HfSnS4 [Imma, orthorhombic] | PBEsol | computed smallest direct gap 0.335 eV
Al5P4As [R3m] | HSE06 | computed smallest direct gap 3.111 eV
W2SSe3 [P3m1], neutral Se vacancy (site 3 of 3), 24-atom cell, from the pure elements | PBE+D3(BJ) | formation energy 3.02 eV
Li2Sc2TeSe3 [R3m, rhombohedral] | PET-OMat-S+D3(BJ) (machine-learned potential) | volume 26.7 Å³ per atom
BN, (110) film, about 8 Å thick | HSE06@PBE | computed smallest direct gap 4.622 eV
MgHg2(100) surface [I4/mmm, tetragonal], 5.9 Å thin film | PBEsol (remark: doubtful) | density of states within about 0.2 eV of the Fermi level 0.559 states/eV per atom
MgSn2GeO4 [Pm, monoclinic], sheet, 1-layer slab | rVV10 | formation energy -1.53 eV per atom
AuAgAl(11-20) surface [R3m, rhombohedral], 7.4 Å thin film | PBEsol | work function 4.53 eV
cubic CdSe(110) surface [F-43m, cubic], 17.2 Å thin film | PBEsol | mean distance to the nearest neighbour 2.601 Å | distance between the film's outermost nuclei 15.44 Å | shortest distance between two atoms 2.570 Å
Be2Cd2HgTe5 [Cm, monoclinic], As atom occupying a Te lattice site (next to 1 Cd and 3 Hg), 1/15 substitution | LDA (remark: doubtful) | net spin moment of the cell 0.452 μB | largest spin moment on one atom 0.047 μB
MgZnCd4O6 [Cm] | SevenNet-0 (machine-learned potential) | formation energy -1.38 eV per atom
CrFeSb2(10-10) surface [P-3m1, trigonal], 3.4 Å thin film | PBEsol | work function 4.76 eV
Li3PSe4 [I-42m, tetragonal] | PBE (remark: without LO-TO splitting) | highest zone-center phonon 418 cm⁻¹
NaCl-type CaTe, neutral interstitial Cu, 32-atom supercell | HSEsol | computed widest gap near the Fermi level 1.760 eV | computed gap between filled and empty levels 0.000 eV | largest spin moment on one atom 0.036 μB; vs experiment: undoped CaTe (Fm-3m): optical gap 4.1 eV
S-MgCuAl2(001) surface, 7.1 Å thin film | PBEsol | work function 4.04 eV
PTaC2 [R3m, rhombohedral] | rev-vdW-DF2 | density of states within about 0.2 eV of the Fermi level 0.736 states/eV per atom | mean Fermi velocity 2.560 10⁵ m/s